DFT results

When cubic Y$_2$O$_3$ (-1.2% equibiaxial strain in (001)) is calculated with PBEsol, the average volume per atom is 14.5 A^3/atom. Experimentally, unstrained Y2O3 (Ia-3) has a volume of 15.07 Å³/atom (298 K, diffraction).

We ran PBE on SnSi4Ge5 [R3m] (-2% biaxial strain in the (0001) plane) and found that its average volume per atom is 22.7 A^3/atom.

We ran PBE+D3(BJ) on HfTiS$_4$ [P-3m1] (-1% equibiaxial strain in (0001)) and found that its average volume per atom is 19.6 A^3/atom.

When Ag$_5$CuSn$_2$ [Pm] is calculated with r2SCAN, the average volume per atom is 18.1 A^3/atom.